Simulation summary

At the optB88-vdW level, TiMo3S4Te4 (space group P3m1, No. 156) (+1% uniaxial strain parallel to [11-20]) shows a computed band gap of 0.0 eV.
At the HSE06 hybrid DFT level, ZnInGaSe4 (space group I-4, No. 82) shows a computed band gap of 2.0 eV.
According to HSE06 hybrid DFT, Ca2Pd2Cd (space group Immm) has a computed band gap of 0.0 eV.
At the DSH level, CsHgBrI2 (space group P2_1/m, No. 11) shows a computed band gap of 4.5 eV.
According to HSE06 hybrid DFT, In5GaS8 (space group I-4) (+2% uniaxial strain along [110], other dimensions held) has a computed band gap of 0.0 eV.
According to HSE06 hybrid DFT, Pd3Al (space group Pm-3m) (on the lattice of Pd3In) has a computed band gap of 0.0 eV.
At the PBEsol+D3 level, 4H-GaSe (-1% uniaxial strain parallel to [11-20]) shows a computed band gap of 0.9 eV. When GaSe (P63mc) is measured, the band gap is 2.3 eV (film, 3 layers, 77 K, scanning tunnelling spectroscopy).
At the DD-r2SCANH level, B2AsSb (space group P-4m2, No. 115) (-1.5% uniaxial strain parallel to [001]) shows a computed band gap of 1.3 eV.
At the DFT (PBEsol) level, AlIn2GaO6 (space group P-6m2, No. 187) shows a computed band gap of 1.8 eV.
According to r2SCAN meta-GGA, SrMg2P2O8 (space group R-3) has a computed band gap of 6.4 eV.
According to DFT-LDA, WSeTe (space group Pm) has a computed band gap of 1.0 eV.
According to AM05, TaMoRh6 (space group P-6m2, No. 187) has a computed band gap of 0.0 eV.